Computed values

Task: estimate the DFT (PBE) result for rhombohedral Pb8S6SeTe in R-3m.
Answer: cell length a 4.314 Å, unit cell dimension c 84.59 Å, theoretical density 7.516 g/cm³, mean nearest-neighbor separation 3.032 Å, distance from sulfur to the closest atom in its first coordination shell 3.006 Å and longest S–X distance (X = first-shell neighbor) 3.020 Å

As measured, Nb (bc cubic, Im-3m) at ambient pressure has a density of 8.57 g/cm³ (293 K). As measured, Nb (bcc, Im-3m) at ambient pressure has a = 3.301 Å (298 K).
Q: What does DFT (PBEsol) give for Nb (at a pressure of 9 GPa)?
A: The cell length a is 3.222 Å, the theoretical density is 9.222 g/cm³, the mean nearest-neighbor separation is 2.791 Å, the distance from niobium to the closest atom in its first coordination shell is 2.791 Å, the longest Nb–X distance (X = first-shell neighbor) is 2.791 Å and the volume strain ε_V is -4.360 %.

Task: estimate the DFT (PBE) result for tetragonal HfNbO4 in P-4m2 (under uniaxial strain of -1.2% in the [110] direction).
Answer: cell length a 3.565 Å, unit cell dimension c 5.158 Å, theoretical density 8.495 g/cm³, mean nearest-neighbor separation 2.047 Å, distance from hafnium to the closest atom in its first coordination shell 2.057 Å and longest Hf–X distance (X = first-shell neighbor) 2.057 Å

Q: What does PBE+U give for Hg4InFeO7 in P63/mmc?
A: The cell length a is 3.522 Å and the unit cell dimension c is 38.34 Å.

Task: estimate the PBE+D3(BJ) result for monoclinic MoReS2Se2 in Cm (under uniaxial strain of -1.6% in the [010] direction).
Answer: cell length a 25.59 Å, unit-cell edge length b 3.120 Å, unit cell dimension c 5.561 Å, theoretical density 7.715 g/cm³, mean nearest-neighbor separation 2.425 Å and distance from molybdenum to the closest atom in its first coordination shell 2.388 Å

As measured, unstrained K6ZnS4 (P63mc) has a = 9.779, c = 7.623 Å (powder X-ray diffraction).
Task: estimate the DFT (PBEsol) result for hexagonal K6ZnS4 in P6_3mc (under uniaxial strain of +0.75% in the [11-20] direction).
Answer: cell length a 9.709 Å, unit cell dimension c 7.556 Å, theoretical density 2.294 g/cm³, mean nearest-neighbor separation 2.794 Å, distance from zinc to the closest atom in its first coordination shell 2.397 Å and longest Zn–X distance (X = first-shell neighbor) 2.404 Å

Task: estimate the r2SCAN meta-GGA result for CaBaHfZrO6 in Pm (+1% uniaxial strain along [100]).
Answer: cell length a 5.902 Å, unit-cell edge length b 4.115 Å, unit cell dimension c 5.840 Å, theoretical density 6.360 g/cm³, mean nearest-neighbor separation 2.150 Å and distance from oxygen to the closest atom in its first coordination shell 2.019 Å

Q: What does DFT (PBEsol) give for tetragonal Ca4AsSbO in I4mm?
A: The cell length a is 4.552 Å, the unit cell dimension c is 15.97 Å, the theoretical density is 3.743 g/cm³ and the mean nearest-neighbor separation is 2.598 Å.

Q: What does DFT (PBEsol) give for tetragonal HfSnSi2O8 in I-4m2 (under uniaxial strain of -0.5% in the [001] direction)?
A: The cell length a is 6.572 Å, the unit cell dimension c is 5.995 Å, the theoretical density is 6.173 g/cm³, the mean nearest-neighbor separation is 1.720 Å, the distance from tin to the closest atom in its first coordination shell is 2.110 Å and the longest Sn–X distance (X = first-shell neighbor) is 2.260 Å.

In the lab, ZnIn2Te4 (I-4) shows a = 6.122, c = 12.24 Å (defect chalcopyrite, 298 K) and a density of 5.83 g/cm³ (defect chalcopyrite).
Task: estimate the DFT-LDA result for tetragonal ZnIn2Te4 in I-4.
Answer: cell length a 6.040 Å, unit cell dimension c 12.18 Å, theoretical density 6.022 g/cm³, mean nearest-neighbor separation 2.670 Å, distance from zinc to the closest atom in its first coordination shell 2.623 Å and longest Zn–X distance (X = first-shell neighbor) 2.623 Å

Task: estimate the DFT (PBE) result for orthorhombic ScPb2BiO6 in Imm2.
Answer: cell length a 5.932 Å, unit-cell edge length b 8.355 Å, unit cell dimension c 6.084 Å, theoretical density 8.419 g/cm³ and mean nearest-neighbor separation 2.126 Å

Task: estimate the r2SCAN meta-GGA result for a sheet of BiSb3Se3Te3.
Answer: cell length a 4.186 Å, unit-cell edge length b 7.251 Å, mean nearest-neighbor separation 2.893 Å and distance between the outermost atomic planes 7.437 Å

Q: What does DFT (PBE) give for orthorhombic CaNi7Cd2In4 in Ibam?
A: The cell length a is 8.042 Å, the unit-cell edge length b is 9.374 Å and the unit cell dimension c is 12.47 Å.

Q: What does DFT-LDA give for trigonal Sn6C5Ge in P3m1 (at a pressure of 8 GPa)?
A: The cell length a is 3.512 Å, the unit cell dimension c is 18.18 Å, the theoretical density is 7.224 g/cm³, the mean nearest-neighbor separation is 2.167 Å, the distance from carbon to the closest atom in its first coordination shell is 2.129 Å and the longest C–X distance (X = first-shell neighbor) is 2.146 Å.

Experiment gives SrZrO3 (Pnma) a density of 5.48 g/cm³.
Task: estimate the DFT (PBEsol) result for orthorhombic SrZrO3 in Cmcm.
Answer: cell length a 8.130 Å, unit-cell edge length b 8.228 Å, unit cell dimension c 8.197 Å, theoretical density 5.495 g/cm³ and mean nearest-neighbor separation 2.184 Å

When TiSi (Pnma) is measured, a = 6.55, b = 3.64, c = 4.99 Å (published cell of synthetic TiSi, on the paper's own axes). When unstrained TiSi (Pnma) is measured, the density is 4.32 g/cm³ (X-ray).
Task: estimate the DFT-LDA result for FeB-type TiSi (under uniaxial strain of -1.2% in the [100] direction).
Answer: cell length a 6.333 Å, unit-cell edge length b 3.612 Å, unit cell dimension c 4.941 Å, theoretical density 4.463 g/cm³, mean nearest-neighbor separation 2.454 Å and distance from titanium to the closest atom in its first coordination shell 2.527 Å

Task: estimate the DFT (PBEsol) result for cubic Cu2IrGa in Fm-3m (at a pressure of 5 GPa).
Answer: cell length a 5.857 Å, theoretical density 12.86 g/cm³, mean nearest-neighbor separation 2.536 Å, distance from iridium to the closest atom in its first coordination shell 2.536 Å, longest Ir–X distance (X = first-shell neighbor) 2.536 Å and volume strain ε_V -2.306 %

Task: estimate the PBE+D3(BJ) result for Ga2Al2Se3S in P3m1 (at 6 GPa).
Answer: cell length a 3.594 Å, unit cell dimension c 29.92 Å, theoretical density 4.588 g/cm³, mean nearest-neighbor separation 2.374 Å, distance from gallium to the closest atom in its first coordination shell 2.382 Å and longest Ga–X distance (X = first-shell neighbor) 2.411 Å

In experiments on LaAlO3 (R-3c), a = 3.793 Å (perovskite, pseudocubic perovskite cell) and the density is 6.51 g/cm³ (rhombohedral perovskite).
Q: What does DFT (PBEsol) give for rhombohedral LaAlO3?
A: The cell length a is 5.353 Å, the unit cell dimension c is 13.04 Å, the theoretical density is 6.583 g/cm³, the mean nearest-neighbor separation is 2.016 Å, the distance from aluminum to the closest atom in its first coordination shell is 1.899 Å and the longest Al–X distance (X = first-shell neighbor) is 1.899 Å.

Q: What does DFT (PBEsol) give for hexagonal TaAl2 in P6_222?
A: The cell length a is 4.973 Å, the unit cell dimension c is 6.921 Å, the theoretical density is 7.893 g/cm³ and the mean nearest-neighbor separation is 2.705 Å.

Q: What does DFT (PBEsol) give for a sheet of As4Se3S3 (+1% uniaxial strain along a shortest lattice vector)?
A: The cell length a is 4.183 Å, the unit-cell edge length b is 11.67 Å, the mean nearest-neighbor separation is 2.316 Å, the distance between the outermost atomic planes is 2.807 Å, the distance from selenium to the closest atom in its first coordination shell is 2.390 Å and the longest Se–X distance (X = first-shell neighbor) is 2.457 Å.

Task: estimate the DFT (PBE) result for trigonal MgZnO2 in P3m1 (under uniaxial strain of -2.4% in the [11-20] direction).
Answer: cell length a 3.303 Å, unit cell dimension c 5.245 Å, theoretical density 4.147 g/cm³, mean nearest-neighbor separation 1.989 Å, distance from oxygen to the closest atom in its first coordination shell 1.976 Å and longest O–X distance (X = first-shell neighbor) 2.006 Å

Task: estimate the DFT (PBEsol) result for orthorhombic Mg6SnS4Te3 in Immm (-0.5% (001) biaxial strain).
Answer: cell length a 3.868 Å, unit-cell edge length b 5.714 Å, unit cell dimension c 27.75 Å, theoretical density 4.199 g/cm³, mean nearest-neighbor separation 2.653 Å and distance from magnesium to the closest atom in its first coordination shell 2.552 Å

Task: estimate the DFT (PBE) result for Pr2Co15Ga2 in R-3m.
Answer: cell length a 8.461 Å and unit cell dimension c 12.31 Å